Computed values

L12 ZnPt$_3$ (Pm$\bar{3}$m), (111) slab, d$_{slab}$ = 4.5 Å by PBE → work function 5.30 eV
BeAlB, (110) film, about 9 Å thick, with Tl for the outermost Al by PBEsol → work function 4.54 eV
ordered Ta$_2$Se$_{0.5}$S$_{0.5}$, Cl dopant on a S site in a sheet, site fraction 1/4 by PW91 (remark: doubtful) → work function 3.76 eV
TiCu (P$\bar{6}$m2), (11$\bar{2}$0) slab, d$_{slab}$ = 6.6 Å by PBEsol → work function 3.63 eV
Cd$_2$SbPS$_6$, neutral Sb on the Cd site in a sheet, 30-atom simulation cell by RPBE (remark: doubtful) → work function 4.60 eV
ordered Sn$_{0.5}$Ge$_{0.5}$ (P$\bar{3}$m1), (10$\bar{1}$0) slab, slab thickness 11.1 Å, H-passivated by rev-vdW-DF2 → work function 4.11 eV
PtSeTe (P3m1), (11$\bar{2}$0) slab, d$_{slab}$ = 5.9 Å by PBE → work function 5.04 eV
FeB-type hafnium monosilicide (Pnma), (100) slab, d$_{slab}$ = 6.8 Å by r2SCAN → work function 2.78 eV
Li (lithium metal) (Im$\bar{3}$m), (110) slab, d$_{slab}$ = 12.1 Å by PBE → work function 3.25 eV; vs observed: Li (Im-3m): work function = 2.9 eV
Sn (Imma), (100) surface, 5.8 Å film by AM05 → work function 3.93 eV; vs observed: Sn (I41/amd): work function = 4.4 eV ((100) face)
ZrSi2-type hafnium digermanide, (001) slab, d$_{slab}$ = 5.6 Å by PBEsol → work function 4.30 eV
Au$_3$Mg$_2$ (P$\bar{3}$m1), (0001) slab, d$_{slab}$ = 11.2 Å by PBE+D3(BJ) → work function 3.55 eV
TiOBr (titanium oxybromide), isolated sheet by r2SCAN → work function 4.84 eV
PdNiGeSi (P21/m), (010) surface, 5.1 Å film by PBEsol → work function 4.55 eV
LaC2, (110) film, about 14 Å thick by PBEsol → work function 2.41 eV
C (carbon) (R$\bar{3}$m), isolated sheet, 1 monolayer by r2SCAN (remark: doubtful) → work function 4.30 eV; vs observed: C (graphene monolayer, P63/mmc): work function = 4.4 eV (monolayer, UPS)